formula; symmetry; case; measured; theory; remark; result
W2MoS5Se; Cm; -; -; PBE+D3(BJ); -; average interlayer spacing 6.090 Å
ordered Pt2Ge0.25Si0.75; P2/m; neutral vacant silicon site (Va_Si) (site 1 of 2), 24-atom supercell, elemental reference states; -; PBE; doubtful: it includes the strain energy of another functional's geometry; ΔEf 2.27 eV
SnGeSi4; Imm2; -; -; HSE06@PBE; -; theoretical band-gap energy 0.92 eV
BiSbSeTe2; R3m; -; -; SevenNet-l3i5+D3(BJ) (machine-learned potential); -; cell volume per atom 30.6 Å³ per atom
MgAl; P2/m; -; -; PBEsol; -; DOS near EF (about ±0.4 eV) 0.432 states/eV per atom
NiCu2Al; F-43m; (110)-oriented surface, t_film = 4.0 Å; -; PBE; -; theoretical band-gap energy 0.00 eV
MgZn2O3; Cm; lithium atom occupying a zinc lattice site (Li_Zn) (site 1 of 4), 1 of 12 replaced; -; PET-OMat-S (machine-learned potential); -; ΔE_sub 0.21 eV
ordered Ga0.5Al0.5N; P3m1; -; -; MACE-MPA-0+D3(BJ) (machine-learned potential); -; formation energy per atom -1.09 eV atom⁻¹
Mo4S5TeSe2; Pm; -; -; PBE+D3(BJ); -; formation energy per atom -0.82 eV atom⁻¹
GaAl2As3; I-4m2; (100)-oriented surface, t_film = 10.0 Å; -; PBEsol; -; "mean nearest-neighbour distance 2.447 Å; separation of the film's two opposite outermost atomic planes 8.527 Å; minimum atomic pair distance r_min 2.424 Å"
ordered CdSe0.8Te0.2; Cm; neutral vacant selenium site (Va_Se) (site 4 of 4), cell size N_atoms = 30; -; PBE; -; theoretical E_gap (HOMO-LUMO) 0.152 eV
NiPd; P-3m1; copper atom occupying a palladium lattice site (Cu_Pd) (next to 3 Ni and 9 Pd), 16.7% Cu doping; -; AM05; -; "DOS near EF (about ±0.4 eV) 1.465 states/eV per atom; spin polarisation in the vicinity of the Fermi level -50.75 %; net μ_spin per cell 4.939 μ_B; largest single-site spin moment (m_max) 0.773 μ_B"
Pd4S; P-421c; -; -; r2SCAN; -; cell volume per atom 14.9 Å³ per atom
BaCu3Ga4; P4/mmm; neutral vacant copper site (Va_Cu) (8-fold site), cell size N_atoms = 32; -; PBEsol; -; DOS near EF (about ±0.4 eV) 0.453 states/eV per atom
Ta3Mo; P4/mmm; -; -; LDA; -; cell volume per atom 16.5 Å³ per atom
CsKAgInCl6; F-43m; -; -; r2SCAN; -; cell volume per atom 28.5 Å³ per atom
TiNbRu2; P4/mmm; (110) surface, 6.6 Å film; -; LDA; doubtful; DOS near EF (about ±0.2 eV) 0.804 states/eV per atom
BiSb3Se3Te3; Cm; neutral bismuth-on-selenium antisite (Bi_Se) (next to 3 Bi and 3 Sb), 30-atom supercell, elemental reference states; -; SevenNet-l3i5+D3(BJ) (machine-learned potential); -; ΔEf 1.40 eV
silver (Ag); Fm-3m; (111)-oriented surface, t_film = 4.8 Å; work function 4.46 eV (single crystal, (111) face); PBEsol; -; work function 4.71 eV
wurtzite aluminum nitride; P6_3mc; (10-10)-oriented surface, t_film = 13.5 Å; bulk AlN (2H, P63mc): band gap 6.2 eV (300 K); HSE06@PBE; -; theoretical band-gap energy 3.94 eV
CoNiGeSi; P21/m; (001) surface, 17.5 Å film; -; PBEsol; -; DOS near EF (about ±0.2 eV) 0.454 states/eV per atom
wurtzite cadmium telluride; P6_3mc; (10-10)-oriented surface, t_film = 8.1 Å; -; revPBE; doubtful: it includes the strain energy of another functional's geometry; surface energy per unit area 0.11 J m⁻²
β-InSe; P63/mmc; sheet, 1 layer; -; r²SCAN+D3(BJ); -; ionization potential (IP) 6.24 eV
ordered Sn0.5Ge0.5N; Ima2; (010)-oriented surface, t_film = 11.5 Å; -; HSE06@PBE; -; theoretical band-gap energy 1.21 eV
Co2AsSb; Cm; -; -; r2SCAN; -; DOS near EF (about ±0.4 eV) 0.592 states/eV per atom
Si2CGe; P3m1; (11-20) surface, 6.8 Å film; -; LDA; doubtful: it includes the strain energy of another functional's geometry; surface energy per unit area 0.55 J m⁻²
RuCoNi2Si8; P4/mmm; neutral native silicon interstitial (Si_i), 24-atom supercell, elemental reference states; -; r2SCAN; doubtful: it includes the strain energy of another functional's geometry; ΔEf 2.29 eV
rutile-type zirconium dioxide; -; -; ZrO2 (monoclinic, P21/c): smallest direct gap 5.3 eV (electron energy loss spectroscopy); PBE; -; theoretical min. direct gap 3.539 eV
ordered Hf0.75Zr0.25O2; P1; neutral vacant oxygen site (Va_O) (site 1 of 8), 24-atom supercell, elemental reference states; -; SevenNet-l3i5 (machine-learned potential); -; ΔEf 6.55 eV
PbSnS2; Amm2; -; -; LDA; -; cell volume per atom 23.3 Å³ per atom
NbWMo2S8; Pm; sheet, 1-layer; -; PBE+D3(BJ); -; work function 5.81 eV
lonsdaleite (carbon); -; (10-10)-oriented surface, film thickness: 17.4 Å, termination: H; -; PBE; -; ionization potential (IP) 2.86 eV